Li2Ti2RhIrGa2 (space group No. 115) / r2SCAN / nearest-neighbour Li–Ga distance 2.62 Å / nearest-neighbour Li–Ti distance 2.62 Å / nearest-neighbour Rh–Ga distance 2.62 Å / nearest-neighbour Ti–Ir distance 2.62 Å
Ba2ScWO6 (space group No. 166) / r²SCAN+U shifted to the HSE06 gap / refractive index n (λ → ∞) 2.42 / electronic contribution to the dielectric constant 5.84 / refractive index at 589 nm 2.08 / long-wavelength birefringence 0.109 / Δn(589 nm) 0.136 / direct absorption onset at α = 1 μm⁻¹ 1.18 eV
C9H18O5 (space group No. 4) / r²SCAN+rVV10 shifted to the HSE06 gap / refractive index along the b axis at 589 nm 1.61 / refractive index at 589 nm at 38° to the c axis 1.62 / real part of the refractive index at 589 nm with the electric field 39° off the a axis 1.63
Sr2NbVO6 (space group No. 87) / r²SCAN+U / ∂Eg/∂p -15.6 meV/GPa / calculated bandgap volume deformation potential αV 2.66 eV / calculated volume deformation potential of the minimum direct band gap 2.01 eV / relative change in magnetic moment per unit volumetric strain, (dM/M)/(dV/V) 0.37 / inverse volume compressibility 170 GPa
Zr6PtSe2 (space group No. 189) / r2SCAN / imaginary dielectric function ε2 (interband only) at 3 eV 14 / imaginary dielectric function ε2 (interband only) at 5 eV 8.7
CsPdRhF6 (space group No. 74) / r2SCAN / mh* (∥ b) 4.9 m_e / effective hole mass along the crystallographic c axis 19 m_e / m*h,a 38 m_e
Zr8Al (space group I4/mmm) / r2SCAN / zz component of the Al electric-field-gradient tensor in its principal axis system -0.62 ×10²¹ V/m² / η of the EFG at Al 0.00 / magnitude of the Al quadrupole coupling constant 2.20 MHz / highest nuclear quadrupole resonance frequency of aluminum 0.660 MHz
FeNiRh2 (space group No. 139) / r2SCAN / nearest-neighbour Fe–Rh distance 2.58 Å / nearest-neighbour Ni–Rh distance 2.58 Å
high-temperature cubic rubidium perchlorate / r2SCAN / formation enthalpy -0.71 eV atom⁻¹ [expt.: RbClO4 (Pnma): formation enthalpy -437.2 kJ/mol, or -0.7552 eV/atom (298.15 K, evaluated thermochemical table)]
KNb3O8 (potassium triniobate) (space group No. 59) / HSE06 / calculated direct band gap 4.34 eV / calculated band gap including spin-orbit coupling 4.11 eV [expt.: KNb3O8 (Cmcm): band gap 3.7 eV (powder)]
C4H10O2SSn (space group No. 62) / r²SCAN + SOC / valence-band spin-splitting energy 0.00 meV / valence-band spin-splitting coefficient α 0.00 eV Å / energy separation of the spin-split conduction bands 0.00 meV / conduction-band spin-splitting constant α 0.00 eV Å
Y2Co12Si7 (space group P-6) / r2SCAN / formation enthalpy -0.46 eV atom⁻¹
Pd2SbTe (space group P-6m2) / r2SCAN / plasma energy 5.54 eV / root mean square (RMS) electron velocity on the Fermi surface 7.14 ×10⁵ m/s / bulk resistivity × electron mean free path 12.2 ×10⁻¹⁶ Ω m² / ωp,min 5.35 eV / ħω_p (max) 5.63 eV / figure of merit ρλ along the optimal transport axis 12.0 ×10⁻¹⁶ Ω m²
Rb2SrGeCl6 (space group No. 14) / HSE06 / calculated energy gap 4.79 eV
Ti4Nb3Pt2 (space group P-3m1) / r2SCAN / hyperbolic bandwidth 0.00 eV / mean imaginary dielectric constant ε₂ due to interband transitions at wavelengths of 800 to 2500 nm 60
Na3LaY2Te6 (space group No. 12) / r²SCAN+rVV10 / ∂Eg/∂p -71.6 meV/GPa / calculated bandgap volume deformation potential αV 2.31 eV / calculated volume deformation potential of the minimum direct band gap 1.38 eV / inverse volume compressibility 32.2 GPa